At the r2SCAN+rVV10 level, In4Al2N3Sb3 (P3m1) shows a near-Fermi-level density of states (DOS, window half-width ≈ 0.4 eV) of 0.332 states/eV per atom.
At the vdW-DF2 level, orthorhombic PdSn<sub>3</sub>P<sub>4</sub> (Pmm2, orthorhombic) shows a calculated bandgap of 0.00 eV.
At the r2SCAN+rVV10 level, monoclinic Al<sub>7</sub>N<sub>2</sub>P<sub>2</sub>As<sub>3</sub> (Cm, monoclinic) (remark: doubtful) shows a conduction-band effective mass of 0.31 m_e.
At the revTPSS level, tetragonal KLiSn<sub>4</sub>Cl<sub>10</sub> (I422, tetragonal) (remark: doubtful) shows a hole conductivity effective mass (directional harmonic mean) of 1.252 m_e.
At the DFT-PBEsol level, rock-salt RbF (Fm-3m) (-2% uniaxial strain along [110]) shows a static dielectric constant κ of 6.9. As measured, unstrained RbF (NaCl structure, Fm-3m) has a static permittivity of 6.5 (300 K).
According to MACE-MPA-0 (machine-learned potential), UIrSb (F-43m) has a cell volume per atom of 23.4 Å^3/atom.
At the DFT-HSE06 level, tetragonal BeHgSnSe<sub>4</sub> (I-4, tetragonal) shows an enthalpy of formation of -0.50 eV atom⁻¹.
At the MACE-MPA-0 (machine-learned potential) level, trigonal Pb<sub>5</sub>SnS<sub>5</sub>Se (P3m1, trigonal) shows a G<sub>H</sub> of 22.28 GPa, an E<sub>VRH</sub> of 57.65 GPa, an elastic stiffness constant C<sub>11</sub> of 76.56 GPa, an elastic stiffness constant C<sub>12</sub> of 28.37 GPa, an elastic stiffness constant C<sub>13</sub> of 36.54 GPa and an elastic stiffness constant C<sub>33</sub> of 63.12 GPa.
At the DFT-HSE06 level, monoclinic Ba<sub>2</sub>Au<sub>2</sub>Zn (C2/m, monoclinic) (+1.6% biaxial strain in the (001) plane) shows a calculated bandgap of 0.00 eV.
At the DFT-PBEsol level, CoNiSi2 (Pmn21) shows a near-Fermi-level density of states (DOS, window half-width ≈ 0.4 eV) of 0.421 states/eV per atom.
At the DFT-r2SCAN level, monoclinic ScCoTiSi<sub>2</sub> (C2/m, monoclinic) (+3% biaxial strain in the (100) plane, other dimensions held) shows a mean distance to the closest neighbouring atom of 2.463 Å, a shortest Co–X distance (X in the first shell) of 2.262 Å and a first-shell Co bond distance (max.) of 2.378 Å.
At the DFT-r2SCAN level, rhombohedral Y<sub>3</sub>TaCo<sub>8</sub> (R3m, rhombohedral) (remark: doubtful) shows an enthalpy of formation of -0.06 eV atom⁻¹.
According to DFT-r2SCAN, orthorhombic La<sub>2</sub>S<sub>2</sub>HF (Ama2, orthorhombic) has a hole conductivity effective mass (directional harmonic mean) of 1.220 m_e and a total-energy difference E − E(ordered P-6m2) of 0.337 meV/atom.
According to DFT-HSE06, tetragonal TiNbPb<sub>2</sub>As<sub>2</sub> (P4mm, tetragonal) (remark: without LO-TO splitting) has a highest-frequency Γ mode without LO–TO splitting of 278 1/cm.
According to DFT-PBEsol, rhombohedral Ti<sub>7</sub>Ni<sub>6</sub> (R-3m, rhombohedral) (+1.5% biaxial strain in the (0001) plane) has a near-Fermi-level density of states (DOS, window half-width ≈ 0.4 eV) of 1.234 states/eV per atom, an energy difference ΔE with respect to the unstrained lattice of 5.102 meV/atom and a mean in-plane stress σ<sub>∥</sub> (positive = tensile) of 3.941 GPa.
At the LDA+U level, MnC₁₈N₅H₁₆O₄ (P1̄) (+4.5% [001] uniaxial strain) shows a net magnetization of 0.09 μB per atom.
According to SevenNet-l3i5 (machine-learned potential), monoclinic LaYAg<sub>3</sub>Zn (Cm, monoclinic) (+2% biaxial strain in the (100) plane, other dimensions held) has an energy difference ΔE with respect to the unstrained lattice of 7.103 meV/atom and a mean in-plane stress σ<sub>∥</sub> (positive = tensile) of 2.354 GPa.
At the DFT-PBEsol level, tetragonal Ti<sub>2</sub>MoPd (P4/mmm, tetragonal) shows a cell volume per atom of 15.3 Å^3/atom.
At the PBEsol+DMFT level, orthorhombic MnFe<sub>2</sub>Si<sub>3</sub> (Cmmm, orthorhombic) (on the lattice of MnFe2Ge3) shows a largest persistent d-electron local moment in the paramagnet of 2.259 Bohr magnetons and a maximum short-time (τ = 0) d-shell moment of 2.755 Bohr magnetons.
According to TASK, tetragonal AuZn<sub>2</sub>Ga (P4/mmm, tetragonal) has an optical reflectivity at a wavelength of 589 nm of 72.16 %, a refractive index at 589 nm of 2.571, an absorption index k at 589 nm of 4.918, a refractive index at 193 nm of 0.690 and an absorption index k at 193 nm of 1.914.
At the DFT-PBEsol level, orthorhombic NbIrSi (Pnma, orthorhombic) shows an elastic-constant Debye temperature T<sub>D</sub> of 452.5 K.
According to DFT-PBEsol, SrMg2P2 (I4/mmm) has a hole conductivity effective mass (directional harmonic mean) of 0.453 m_e, a G<sub>H</sub> of 14.51 GPa, an E<sub>VRH</sub> of 39.62 GPa, an elastic stiffness constant C<sub>11</sub> of 119.9 GPa and an elastic stiffness constant C<sub>12</sub> of 14.11 GPa.
According to rev-vdW-DF2, ZnTe (Pnma) has a G<sub>H</sub> of 12.72 GPa, an E<sub>VRH</sub> of 31.40 GPa, a Hill-averaged Poisson ratio of 0.234, a polycrystalline longitudinal elastic wave velocity v<sub>l</sub> of 2.588 km s⁻¹ and a transverse sound velocity v<sub>t</sub> of the polycrystalline aggregate of 1.525 km s⁻¹. Experimentally, ZnTe (F-43m) has a shear modulus of 23.4 GPa, a Young's modulus of 61.1 GPa, a Poisson's ratio of 0.3 and a longitudinal speed of sound of 3.8 km/s (298 K).
According to DFT-PBEsol, WCo5 (Cmmm) has a calculated bandgap of 0.00 eV.